Computed values

LDA (VWN) predicts that W2Ta in P-3m1 has a calculated VBM–CBM gap of 0.00 eV.

PBEsol gives C4Ta3V in C2/m a calculated VBM–CBM gap of 0.00 eV.

PBEsol predicts that La5Pb3 in P63/mcm has a calculated VBM–CBM gap of 0.00 eV.

PBEsol gives AgGaO4Si in I212121 (at 3 GPa) a calculated VBM–CBM gap of 1.03 eV.

PBE gives NbO8Tl6V in Amm2 (-0.8% biaxial strain in the (001) plane) a calculated VBM–CBM gap of 1.95 eV.

PBEsol gives Si2TiW in Imm2 (+0.5% uniaxial strain along [001]) a calculated VBM–CBM gap of 0.00 eV.

PBE0 gives 2H-CuScO2 in P63/mmc a calculated VBM–CBM gap of 4.43 eV. As measured, CuScO2 (phase not stated) has an optical gap of 3.3 eV.

r2SCAN predicts that CoFe2Ni in Fm-3m (at 12 GPa) has a calculated VBM–CBM gap of 0.00 eV.

TPSS gives β-Sn in I41/amd (+3% biaxial strain in the (001) plane) a calculated VBM–CBM gap of 0.00 eV. Experiment gives unstrained Sn (I41/amd) a band gap of 0 eV (a metal, no gap).

PBE predicts that Co4Fe3Ni5 in Pmm2 has a calculated VBM–CBM gap of 0.00 eV.

HSE06@PBE gives BGaN2 in P-62m (at 0.5 GPa) a calculated VBM–CBM gap of 3.49 eV.

r2SCAN gives AsLu4PSe3 in P-6m2 (on the lattice of Y4AsPSe3) a calculated VBM–CBM gap of 0.00 eV.